crystal  symmetry  functional  volume per atom [Å3/atom]  experimental value
Sn₂CSi  P3m1, no. 156  SevenNet-l3i5 (machine-learned potential)  22  -
rock-salt HoS  -  PBE  22  volume = 20.40 Å³/atom (diffraction)
Zr₃GeO₈  I4̄2m, no. 121  rigid-ion Morse (force field)  11  volume = 10.91 Å³/atom (diffraction)
GaSb-I  -  SCAN  29  -
zinc-blende ScN  F4̄3m, no. 216  revTPSS  15  ScN (Fm-3m): volume = 11.46 Å³/atom (diffraction)
ordered Hf₀.₅ZrTi₀.₅S₃O  C2, no. 5  WC  21  -
zinc-blende AlAs  F-43m  r²SCAN  23  volume = 22.67 Å³/atom (diffraction)
SnCSi₁₀  Pm, no. 6  GFN1-xTB (tight binding)  20  -
NbRuSr₂O₆  I4/m, no. 87  PBEsol  12  -
AuCl  I4₁/amd, no. 141  SevenNet-0 (machine-learned potential)  28  -
CdSiBi₂  I4̄2d, no. 122  PBEsol  33  -
ordered InAs₀.₅P₀.₅  P3m1, no. 156  PBE+D3  28  -